1. Ga₃BN₄ (#8): HSE06 hybrid DFT computed band-gap energy 3.6 eV
2. AcZn₂VN₄ (#121), -2% uniaxial strain along [001]: r²SCAN+rVV10+SOC strain energy 1.557 meV/atom, stress along the uniaxial loading direction (positive for tension) -1.977 GPa
3. InGa₂Sb₃ (#20): GGA-PBEsol atomic volume 30 Å³ per atom
4. Ir₇Ga (#225): GGA-PBEsol average DOS within approximately ±0.2 eV of the Fermi level 0.916 states/eV per atom, GH 185.9 GPa, isotropic Young's modulus in the Voigt–Reuss–Hill (VRH) scheme 473.8 GPa, second-order elastic constant C11 534.9 GPa, second-order elastic constant C12 256.8 GPa, second-order elastic constant C44 225.8 GPa
5. BaCaAu₂Ag₂ (#164), at 2 GPa: DFT-LDA average DOS within approximately ±0.2 eV of the Fermi level 0.302 states/eV per atom
6. CuAgB₂S₂Se₂ (#5), -1.6% biaxial strain in the (010) plane: r2SCAN meta-GGA lowest zone-centre optic mode frequency (negative when imaginary) 44.26 cm^-1, orientationally averaged electronic relative permittivity εr,∞ 8.141, long-wavelength index of refraction (isotropic average) 2.853
7. WMoSe₄ (#8): vdW-DF-cx computed band-gap energy 0.9 eV [experiment: Mo0.5W0.5Se2 (monolayer, P63/mmc): optical gap 1.57 eV (monolayer, 300 K, photoluminescence)]
8. Zr2InS4 (P2/m): MACE-MPA-0 (machine-learned potential) lowest zone-centre optic mode frequency (negative when imaginary) 40.01 cm^-1